First-principles data

1. ilmenite-type TlSbO3: HSE06+D3 volume 17.1 Å³/atom; vs lab value: TlSbO3 (P6322): volume 17.40 Å³/atom (diffraction)
2. Ru2Ca2O7 [Ima2, no. 46]: DFT-r2SCAN volume 12.1 Å³/atom
3. VMgO2 [R-3m, no. 166]: r²SCAN+U bulk modulus 174 GPa
4. ordered PtSe0.25S0.75 [P-42m, no. 111]: DFT-r2SCAN shear modulus 32 GPa, Young's modulus 89 GPa
5. Ta6CoSb [Pm-3]: DFT-r2SCAN volume 17.4 Å³/atom
6. TiCrCuS4 [P4122, no. 91]: r²SCAN+rVV10 net magnetic moment 0.00 μB/atom
7. Ga6CdAs4Se4 [F-43m, no. 216]: DFT-HSE06 calculated band gap 0.79 eV
8. Cd3Pd2La [P6/mmm, no. 191]: DFT-PBEsol net magnetic moment 0.00 μB/atom
9. Sn5Al3Ga7Li5Sb5 [Pmm2, no. 25]: r²SCAN+rVV10 bulk modulus 51 GPa
10. ScPSe4 [C2/m, no. 12]: G0W0 from r²SCAN (with r²SCAN's spin-orbit coupling added) calculated least direct gap by G0W0 with spin-orbit coupling 2.35 eV, calculated excess of the least direct gap over the band gap by G0W0 with spin-orbit coupling 0.05 eV
11. BeZr3B5 [P-6m2, no. 187], spin-orbit: if heavy: DFT-r2SCAN phonon-limited resistivity at 300 K along the best direction in r2SCAN, with any correction for spin-orbit coupling 8.61 μΩ cm, ratio of the highest to the lowest resistivity by direction in r2SCAN, with any correction for spin-orbit coupling 1.36, phonon-limited resistivity at 77 K by Ziman's formula in r2SCAN, with any correction for spin-orbit coupling 0.49 μΩ cm, rise of the phonon-limited resistivity with temperature at 300 K 0.506 % per K, Drude lifetime of the electrons at 300 K in r2SCAN, with any correction for spin-orbit coupling 20.1 fs, plasma energy in r2SCAN, with any correction for spin-orbit coupling 5.08 eV
12. AlZrHfSi [Amm2, no. 38]: DFT-PBEsol formation energy -0.71 eV/atom
13. K4NbO4 [P-421c], wavelength: 633, thickness: 10: DFT-r2SCAN contrast of the reflectance between polarisations at 633 nm 8 points, mean absorption of a small sphere in water from 400 to 700 nm 5.9 μm² per μm³, mean absorption of a small sphere in water from 700 to 1350 nm 17.1 μm² per μm³, mean ε2 of the transitions between bands from 800 to 2500 nm 1.8
14. Bi3SnSb6 [P1, no. 1]: r²SCAN+rVV10 formation energy 0.00 eV/atom
15. Cd2NiO4 [P4122]: r²SCAN+U bulk modulus 133 GPa
16. PtPdS2 [Pmna, no. 53]: DFT-r2SCAN density 8.09 g/cm³, energy above competing phases 2 meV/atom, cohesive energy 4.43 eV/atom